Computed values

DFT-PBEsol gives Fe2CoNi (P4/mmm) (-2.25% uniaxial strain along [100], other dimensions held) a density of states at the Fermi level of 1.221 states/eV per atom, a mean Fermi velocity of 2.812 10⁵ m/s, a spin polarisation near the Fermi level of -19.09 %, a largest spin moment on one atom of 2.423 μB, an energy relative to the unstrained cell of 4.018 meV/atom and a uniaxial stress, positive in tension of -4.067 GPa. PBE+D3(BJ) predicts that As4S3Se3 (Cm, no. 8) (-1.5% equibiaxial strain in (100)) has an energy relative to the unstrained cell of 3.774 meV/atom and a mean in-plane stress, positive in tension of -1.698 GPa. DFT-PBE predicts that a two-dimensional structure of LaLuTe6 (biaxial strain ε∥ = +2.4%) has an energy relative to the unstrained cell of 14.81 meV/atom and a mean in-plane stress, positive in tension of 3.537 N/m. DFT-PBEsol predicts that Al2Ga2SbAs3 (Amm2, no. 38) has a lattice constant a of 4.091 Å, a lattice constant b of 8.191 Å, a lattice constant c of 11.57 Å, a density of 4.625 g/cm³, a mean distance to the nearest neighbour of 2.479 Å and a shortest distance from Sb to its first shell of neighbours of 2.585 Å. DFT-PBEsol gives TiNi (P4/nmm) a volume of 13.1 Å³/atom. In experiments on TiNi (P21/m), the volume is 13.69 Å³/atom (diffraction). MACE-MPA-0 (machine-learned potential) gives HgSiNP (P3m1) an energy of formation of 0.09 eV/atom. PET-OMat-S+D3(BJ) (machine-learned potential) predicts that Al3P2As (Imm2, no. 44) has a volume of 21.0 Å³/atom. PET-OMat-S (machine-learned potential) predicts that half-Heusler PtYSb (-2% equibiaxial strain in (001)) has a volume of 23.6 Å³/atom. In the lab, unstrained PtYSb (F-43m) shows a volume of 23.05 Å³/atom (diffraction). DFT (LDA) predicts that cubic FeF3 (Pm-3m, no. 221) has a volume of 13.6 Å³/atom. In the lab, FeF3 (R-3c) shows a volume of 12.98 Å³/atom (diffraction). r²SCAN+D3(BJ) gives CdCs4AsP (R3m, no. 160) a calculated smallest direct gap of 1.280 eV. DFT-PBE gives YLaMgO4 (I4mm, no. 107) (keeping the MgLaScO4 lattice) a hole mass (harmonic mean over directions) of 2.329 m_e. PET-OMAD-S (machine-learned potential) gives Nb3CN2 (C2/m, no. 12) an energy of formation of -1.02 eV/atom.